{"compound": "RuW5Mo6", "space_group": "Immm", "method": "LDA", "calculated Eg [eV]": 0.00}
{"compound": "ZrTiO4", "space_group": "P-421m", "system": "+1% uniaxial strain along [001]", "method": "HSE06", "calculated Eg [eV]": 3.89, "experimental value": "unstrained ZrTiO4 (alloy, Pbcn): band gap 3.65 eV (diffuse reflectance at room temperature)"}
{"compound": "Cd3Zn2Se5", "space_group": "I-4m2", "method": "TASK", "calculated Eg [eV]": 2.24, "experimental value": "Cd0.6Zn0.4Se (alloy, hexagonal wurtzite, P63mc): band gap 2.2 eV (film, 300 K, optical transmission)"}
{"compound": "octahydridosilsesquioxane (Si2O3H2)", "space_group": "R-3", "method": "DD-RSH-CAM", "calculated Eg [eV]": 11.22}
{"compound": "BiHg3I3", "space_group": "Pm", "method": "HSE12", "calculated Eg [eV]": 0.28}
{"compound": "Ga4Se3S", "space_group": "P1", "system": "Cm order with 39% unlike pairs", "method": "DD-r2SCANH", "calculated Eg [eV]": 2.48}
{"compound": "SrCd5Bi4", "space_group": "P-3m1", "system": "-1% uniaxial strain along [11-20]", "method": "PBEsol", "calculated Eg [eV]": 0.00}
{"compound": "BaCoBi2", "space_group": "Cmcm", "method": "r2SCAN", "calculated Eg [eV]": 0.00}
{"compound": "Pt3ZrSr2Sb4", "space_group": "P-4m2", "system": "-2.4% biaxial strain in the (001) plane", "method": "r2SCAN", "calculated Eg [eV]": 0.00}
{"compound": "Pb2Sn4Se5Te", "space_group": "P3m1", "method": "HSEsol", "calculated Eg [eV]": 0.32}
{"compound": "SnZnN2", "space_group": "Pna2_1", "system": "on the lattice of ZnGeN2", "method": "GLLB-SC", "calculated Eg [eV]": 1.47}
{"compound": "α-PbO2-type SiO2", "method": "MGGAC", "calculated Eg [eV]": 7.54, "experimental value": "SiO2 (phase not stated): band gap 9.0 eV (300 K)"}